DFT results

We ran r2SCAN + SOC on YHfCoAs2 (space group P63mc, no. 186) and found that its E_g (r2SCAN+SOC) is 0.11 eV.
When CsAg2AsO4 (space group I-42m) is calculated with r2SCAN + SOC, the E_g (r2SCAN+SOC) is 1.26 eV.
We ran r2SCAN + SOC on Ti3Sn5S12 (space group Pm, no. 6) and found that its E_g (r2SCAN+SOC) is 0.47 eV.
When C26H42Cl4N4O (space group P1, no. 1) is calculated with r2SCAN + SOC, the E_g (r2SCAN+SOC) is 3.10 eV.
When Ba3(CO3)Cl4 (space group Pnma) is calculated with r2SCAN + SOC, the E_g (r2SCAN+SOC) is 5.40 eV.
When CaAg2ZrF8 (space group I-4, no. 82) is calculated with r2SCAN + SOC, the E_g (r2SCAN+SOC) is 2.79 eV.
Experimentally, Ge2SeS (alloy, Pnma) has a band gap of 1.28 eV (optical absorption). We ran r2SCAN + SOC on Ge2SeS (space group Pmc21) and found that its E_g (r2SCAN+SOC) is 1.25 eV.
When Ti2ON2 (space group P1) is calculated with r2SCAN + SOC, the E_g (r2SCAN+SOC) is 1.26 eV.
We ran r2SCAN + SOC on Na4CoIr3S8 (space group R-3m, no. 166) and found that its E_g (r2SCAN+SOC) is 0.74 eV.
We ran r2SCAN + SOC on YBi3O6 (space group R-3, no. 148) and found that its E_g (r2SCAN+SOC) is 2.59 eV.
When InSb3F18 (space group P-3c1, no. 165) is calculated with r2SCAN + SOC, the E_g (r2SCAN+SOC) is 4.69 eV.
We ran r2SCAN + SOC on yttrium fluoride (space group Cmcm, no. 63) and found that its E_g (r2SCAN+SOC) is 8.36 eV.
We ran r2SCAN + SOC on Na4ZnAs2 (space group R-3m, no. 166) and found that its E_g (r2SCAN+SOC) is 0.96 eV.
When barium orthogermanate (space group P21/m, no. 11) is calculated with r2SCAN + SOC, the E_g (r2SCAN+SOC) is 4.63 eV.
When ZnAl2Te3Se (space group P1, no. 1) is calculated with r2SCAN + SOC, the E_g (r2SCAN+SOC) is 1.88 eV.
We ran r2SCAN + SOC on 3R-copper aluminum oxide and found that its E_g (r2SCAN+SOC) is 2.24 eV.
We ran r2SCAN + SOC on Na3Tl2InO6 (space group C2/m, no. 12) and found that its E_g (r2SCAN+SOC) is 1.37 eV.
When MgZn2Cl6 (space group Ibam, no. 72) is calculated with r2SCAN + SOC, the E_g (r2SCAN+SOC) is 5.15 eV.
When C13H8Co2MoO7 (space group P-1, no. 2) is calculated with r2SCAN + SOC, the E_g (r2SCAN+SOC) is 1.58 eV.
Measurements on CsYCdSe3 (Cmcm) find an optical gap of 2.54 eV (for light along the 11.1 Å axis, at an unstated temperature, by optical absorption, on a single crystal). When CsYCdSe3 (space group Cmcm, no. 63) is calculated with r2SCAN + SOC, the E_g (r2SCAN+SOC) is 2.59 eV.
When K3TaO4 (space group Fmm2, no. 42) is calculated with r2SCAN + SOC, the E_g (r2SCAN+SOC) is 4.66 eV.
When Pt2ZrO6 (space group P-31m, no. 162) is calculated with r2SCAN + SOC, the E_g (r2SCAN+SOC) is 1.74 eV.
When BaOsO5 (space group Imm2, no. 44) is calculated with r2SCAN + SOC, the E_g (r2SCAN+SOC) is 1.61 eV.
We ran r2SCAN + SOC on Bi2(AsO5)(OH) (space group Cm, no. 8) and found that its E_g (r2SCAN+SOC) is 2.40 eV.
We ran r2SCAN + SOC on Cu6NbVSe8 (space group P-42m) and found that its E_g (r2SCAN+SOC) is 1.05 eV.
We ran r2SCAN + SOC on C12H11NO2S2 (space group P-1, no. 2) and found that its E_g (r2SCAN+SOC) is 2.80 eV.
When LiScIn2Cl6 (space group Fm-3m, no. 225) is calculated with r2SCAN + SOC, the E_g (r2SCAN+SOC) is 3.41 eV.
When cubic antiperovskite rubidium auride oxide is calculated with r2SCAN + SOC, the E_g (r2SCAN+SOC) is 0.19 eV.
We ran r2SCAN + SOC on Li4BiSc3S8 (space group R-3m, no. 166) and found that its E_g (r2SCAN+SOC) is 1.75 eV.
In the lab, SiC (R3m) shows a band gap of 2.73 eV (24R). We ran r2SCAN + SOC on 24R-SiC (space group R3m) and found that its E_g (r2SCAN+SOC) is 2.08 eV.
When ordered Cs0.5Li0.5Cl (space group C2/c, no. 15) is calculated with r2SCAN + SOC, the E_g (r2SCAN+SOC) is 6.03 eV.
We ran r2SCAN + SOC on CsPbSeF (space group R-3m, no. 166) and found that its E_g (r2SCAN+SOC) is 1.32 eV.